* Ba3Sc2O7 in No. 139: r2SCAN+SOC (remark: doubtful: a missing or small moment may come from starting with too little spin, or none) electronic density of states near the Fermi level (within about 0.4 eV) 0.936 states/eV per atom
* TaWN2 in No. 156: HSE06 hybrid DFT calculated E_gap 0.00 eV
* LaCO in No. 12: DFT (PBEsol) average volume per atom 16.8 A^3/atom
* Pt8PdCu2 in No. 12: r2SCAN+rVV10 electronic density of states near the Fermi level (within about 0.4 eV) 1.088 states/eV per atom
* La3Rh2AgIn3 in No. 157, La_In⁰ defect, periodic cell with 27 atoms: DFT (PBEsol) average outward displacement of the defect's nearest neighbors 0.071 angstrom, maximum atomic displacement in the host lattice 0.252 angstrom
* fluorite-type PtSn2 in Fm-3m, Fe substituting for Pt, 1 in 8: OFR2 (remark: doubtful) electronic density of states near the Fermi level (within about 0.4 eV) 0.356 states/eV per atom
* Y3Ag4InS8 in No. 12, Hg_Ag defect (site 1 of 3), 1 out of 8: DFT (PBEsol) (remark: doubtful) substitutional energy 0.52 eV
* hexagonal close-packed ruthenium, Ag_Ru defect, dopant: Ag, 4.17%: r2SCAN meta-GGA electronic density of states near the Fermi level (within about 0.4 eV) 0.852 states/eV per atom
* TiW2CrN2 in P4mm, (110) surface, 6.3 Å film: r2SCAN meta-GGA surface energy 2.35 J/m^2
* ScTiIr in No. 62, (100) facet, thickness t = 9.7 Å: HSE12s electron work function 2.92 eV
* BaCrS2 in No. 129, Y_Ba defect, 1 out of 8: r2SCAN meta-GGA a-axis lattice constant 4.597 angstrom, unit-cell parameter c 9.098 angstrom, average distance from the impurity site to the 14 nearest atoms 3.662 angstrom, ΔV_atom/V_atom -0.978 %
* Si7C in No. 8, Ga_C defect (site 2 of 2), 1 out of 4: DFT (PBEsol) (remark: doubtful: it relaxed to a cell whose proportions differ from the given one's by over 8%) electronic density of states near the Fermi level (within about 0.4 eV) 0.146 states/eV per atom
* Ga2Al4N3As3 in No. 156, Se_As defect (next to 1 Al and 3 Ga), 1 out of 9: r2SCAN meta-GGA a-axis lattice constant 3.567 angstrom, unit-cell parameter c 17.81 angstrom, average distance from the impurity site to the 4 nearest atoms 2.448 angstrom, ΔV_atom/V_atom 0.935 %
* MgIrP in No. 189, As_P defect (next to 3 Ir and 6 Mg), dopant: As, 11.1%: DFT (PBEsol) electronic density of states near the Fermi level (within about 0.4 eV) 0.270 states/eV per atom
* ordered Cs0.2Rb0.8I in No. 71: r2SCAN meta-GGA directional harmonic mean hole mass ⟨1/m_h*⟩⁻¹ 1.260 m_e
* magnesium molybdate in No. 15, S_O defect (2-fold site), 1 out of 24: SG4 calculated largest energy gap near the Fermi level 2.376 eV, calculated occupied-unoccupied gap 2.376 eV; vs experiment: MgMoO4 (C2/m): optical gap 4.97 eV (the energy at which the edge's Urbach tails converge, from 100 to 500 K, by optical absorption, on a single crystal)